C2H8CdN4O8Re2S2 (P21/c): calculated and measured properties

Volume
- measured: 13.05 Å³/atom (292 K, diffraction)
- calculated, r2SCAN+rVV10: 12.29 Å³/atom